DFT results

Tl2Ir2O7 pyrochlore by DFT (r2SCAN) → modulus of elasticity in shear 87 GPa, Young modulus 225 GPa
LaTe3 (Cmcm, orthorhombic) by r2SCAN+rVV10 → modulus of elasticity in shear 24 GPa, Young modulus 61 GPa
GdTeI (Pmmn, orthorhombic) by r2SCAN+rVV10 → modulus of elasticity in shear 13 GPa, Young modulus 33 GPa
Pd5Al3 (I4/mmm, tetragonal) by DFT (r2SCAN) → modulus of elasticity in shear 55 GPa, Young modulus 148 GPa
TiCoRuAl (F-43m) by DFT (r2SCAN) → modulus of elasticity in shear 136 GPa, Young modulus 336 GPa
cuspidine-type Nd4Ga2O9 by DFT (r2SCAN) → modulus of elasticity in shear 54 GPa, Young modulus 140 GPa
Hf2TiN3 (I4/mmm, tetragonal) by DFT (r2SCAN) → modulus of elasticity in shear 168 GPa, Young modulus 418 GPa
ordered MgSn0.5Si0.5N2 (I-42m, tetragonal) by DFT (r2SCAN) → modulus of elasticity in shear 87 GPa, Young modulus 221 GPa
Mn3FeCo4 (P4/mmm, tetragonal) by DFT (r2SCAN) → modulus of elasticity in shear 117 GPa, Young modulus 296 GPa
LiTiVO4 (P4_3, tetragonal) by r2SCAN+U → modulus of elasticity in shear 73 GPa, Young modulus 185 GPa
GaSb by DFT-LDA → modulus of elasticity in shear 33 GPa, Young modulus 83 GPa; vs experiment: shear modulus = 34.2 GPa (isotropic average of measured elastic constants), Young's modulus = 76 GPa (cubic, 298 K)
Pt3Ge2 (Cmcm, orthorhombic) by DFT (PBEsol) → modulus of elasticity in shear 54 GPa, Young modulus 149 GPa
PSBr (P2_1/c, monoclinic) by r2SCAN+rVV10 → modulus of elasticity in shear 8 GPa, Young modulus 20 GPa
PbAu3O6 (C2/m, monoclinic) by DFT (r2SCAN) → modulus of elasticity in shear 30 GPa, Young modulus 80 GPa
TaRh (P4/mmm, tetragonal) by DFT (PBEsol) → modulus of elasticity in shear 96 GPa, Young modulus 255 GPa
Mn2FeSn3 (Cmmm, orthorhombic) by DFT (r2SCAN) → modulus of elasticity in shear 49 GPa, Young modulus 121 GPa
NiB (Cmcm) by DFT (r2SCAN) → modulus of elasticity in shear 121 GPa, Young modulus 317 GPa
Ca2Pd4As3 (P-62m, hexagonal) by DFT (r2SCAN) → modulus of elasticity in shear 28 GPa, Young modulus 77 GPa
Nb3SeS3 (P2_1/m, monoclinic) by r2SCAN+rVV10 → modulus of elasticity in shear 53 GPa, Young modulus 135 GPa
Nb4Ru (R-3m, rhombohedral) by DFT (r2SCAN) → modulus of elasticity in shear 75 GPa, Young modulus 201 GPa
CuGaSnSe4 (I-4, tetragonal) by DFT (r2SCAN) → modulus of elasticity in shear 23 GPa, Young modulus 58 GPa
Ag8MnSn3Te4S8 (Fmm2, orthorhombic) by r2SCAN+rVV10 → modulus of elasticity in shear 10 GPa, Young modulus 29 GPa
BaGe3SiO9 (P-6c2, hexagonal) by DFT (r2SCAN) → modulus of elasticity in shear 61 GPa, Young modulus 158 GPa
MgNbPt2 (P4/mmm) by DFT (r2SCAN) → modulus of elasticity in shear 97 GPa, Young modulus 246 GPa